{"compound": "TaW6", "space_group": "I4/mmm", "method": "LDA", "remark": "doubtful: it includes the strain energy of another functional's geometry", "formation energy [eV/atom]": -0.05}
{"compound": "rock salt lead(II) selenide", "space_group": "Fm-3m", "experimental value": "band gap = 0.26 eV (295 K, optical absorption edge)", "method": "HSE06", "calculated width of the largest electronic gap close to E_F [eV]": 0.790, "calculated HOMO-LUMO energy gap ΔE_HL [eV]": 0.790}
{"compound": "trigonal WCuAl(0001) surface", "space_group": "P3_112", "system": "6.4 Å slab", "method": "LDA", "remark": "doubtful: it includes the strain energy of another functional's geometry", "surface formation energy [J/m^2]": 2.13}
{"compound": "trigonal Sr2CaO3(10-10) surface", "space_group": "P-3m1", "system": "12.3 Å slab", "method": "HSE06", "calculated band gap [eV]": 1.97}
{"compound": "Sr3Pt7Au2", "space_group": "C2/m", "system": "neutral Pt vacancy (6-fold site), 36-atom cell", "method": "HSE06", "density of states within about 0.4 eV of the Fermi energy [states/eV per atom]": 0.346}
{"compound": "YRh2As2", "space_group": "P4/nmm", "system": "(100) surface, 4.2 Å film", "method": "r2SCAN", "⟨d_NN⟩ [Å]": 2.510, "film thickness measured between the outermost atomic centers [Å]": 2.657, "shortest nearest-neighbor distance [Å]": 2.419}
{"compound": "trigonal Ti2Ta2AlC3", "space_group": "P3m1", "system": "substitutional oxygen on the carbon site (site 4 of 6), 16.7% O doping", "method": "r2SCAN", "cell parameter a [Å]": 3.093, "lattice constant c [Å]": 24.04, "average distance from the dopant site to its 6 nearest neighbors [Å]": 2.359, "atomic volume change ΔΩ/Ω_0 [%]": 0.600}
{"compound": "monoclinic SrMg2Zn9", "space_group": "C2/m", "method": "vdW-DF2", "density of states within about 0.4 eV of the Fermi energy [states/eV per atom]": 0.290}
{"compound": "monoclinic Ge5Si(010) surface", "space_group": "P2_1/m", "system": "8.0 Å film with H-terminated surfaces", "method": "HSE06", "calculated band gap [eV]": 1.79}
{"compound": "monoclinic La4GeAsS2", "space_group": "P2/m", "system": "neutral lanthanum-site vacancy (next to 1 As, 2 Ge and 3 S), 32-atom supercell, elemental reference states", "method": "HSE06", "remark": "doubtful: it includes the strain energy of another functional's geometry", "ΔE_f [eV]": 4.80}
{"compound": "rhombohedral Ba2Pd6SiP", "space_group": "R-3m", "system": "neutral barium-site vacancy, periodic cell with 30 atoms", "method": "HSE06", "density of states within about 0.4 eV of the Fermi energy [states/eV per atom]": 0.220}
{"compound": "cubic MgZrRhAl", "space_group": "F-43m", "system": "substitutional mercury on the aluminum site, 1-in-8 replacement", "method": "r2SCAN+SOC", "substitutional energy [eV]": 1.17}
{"compound": "tetragonal Sc3Ir2Cu", "space_group": "P4/mmm", "method": "r2SCAN+D3(BJ)+SOC", "remark": "doubtful: it includes the strain energy of another functional's geometry", "formation energy [eV/atom]": -0.86}
{"compound": "tetragonal BaPt4In6(100) surface", "space_group": "I-42m", "system": "10.6 Å slab", "method": "r2SCAN", "⟨d_NN⟩ [Å]": 2.730, "film thickness measured between the outermost atomic centers [Å]": 9.830, "shortest nearest-neighbor distance [Å]": 2.607}
{"compound": "triclinic SbTeSe", "space_group": "P-1", "method": "SOGGA", "remark": "doubtful: the k-mesh, or the interpolation on it, may be too coarse", "cell volume per atom [Å^3/atom]": 27.7}
{"compound": "monoclinic Hf2Nb2C3", "space_group": "C2/m", "method": "HSE06", "remark": "doubtful: it includes the strain energy of another functional's geometry", "formation energy [eV/atom]": -0.89}
{"compound": "tetragonal TiPt(110) surface", "space_group": "P4/mmm", "system": "9.8 Å slab", "method": "r2SCAN+SOC", "density of states within about 0.2 eV of the Fermi energy [states/eV per atom]": 1.268}
{"compound": "YAg8", "space_group": "I4/mmm", "system": "(110) surface, 12.4 Å film", "method": "PET-MAD-S 1.6 (machine-learned potential)", "surface formation energy [J/m^2]": 0.96}
{"compound": "orthorhombic Y2Cu2Ga(110) surface", "space_group": "Cmmm", "system": "11.6 Å slab", "method": "r2SCAN", "⟨d_NN⟩ [Å]": 2.653, "film thickness measured between the outermost atomic centers [Å]": 10.27, "shortest nearest-neighbor distance [Å]": 2.462}
{"compound": "monoclinic Sn2Si5C(010) surface", "space_group": "Cm", "system": "9.6 Å slab", "method": "r2SCAN", "surface formation energy [J/m^2]": 1.23}
{"compound": "hexagonal YRh6Si4", "space_group": "P-6m2", "system": "substitutional platinum on the rhodium site (4-fold site), 1-in-18 replacement", "method": "optB88-vdW", "remark": "doubtful: it includes the strain energy of another functional's geometry", "substitutional energy [eV]": -0.10}
{"compound": "cubic RuRhAlSi(110) surface", "space_group": "F-43m", "system": "10.4 Å slab", "method": "HSE12s", "calculated band gap [eV]": 0.00}
{"compound": "Ag2Ga2SSe3", "space_group": "C2", "method": "LDA", "cell volume per atom [Å^3/atom]": 22.7}
{"compound": "Ru2Cl5Br", "space_group": "Amm2", "method": "BEEF-vdW", "density of states within about 0.4 eV of the Fermi energy [states/eV per atom]": 0.754}